Computed values

MnP-type NiSi in Pnma | PBEsol | a-axis length: 5.122 angstrom | b: 3.341 angstrom | c: 5.533 angstrom [experimental value: a = 5.18, b = 3.34, c = 5.62 Å (diffraction, on the paper's own axes)]
Na2In2GeS6 in No. 9 | HSE06 | ΔEf: -0.87 eV per atom
Y211 (BaY2CuO5) in No. 62 | r²SCAN0 | cell volume per atom: 13.5 Å³/atom [experimental value: volume = 13.65 Å³/atom (diffraction)]
chalcopyrite silver aluminum sulfide in No. 122, structure relaxed at the r²SCAN level | r²SCAN0 | calculated minimum direct band gap: 4.19 eV [experimental value: band gap = 3.13 eV (chalcopyrite)]